Simulation summary

Q: What does r2SCAN give for P2O5 (C2/c)?
A: The cell volume per atom is 10 Å3/atom.
When P2O5 (Pnma) is measured, the volume is 11.69 Å³/atom (diffraction).

Task: estimate the AM05 result for Li2CsICl2 (I-42m) (remark: doubtful).
Answer: harmonic mean of the directional hole effective masses 4.085 m₀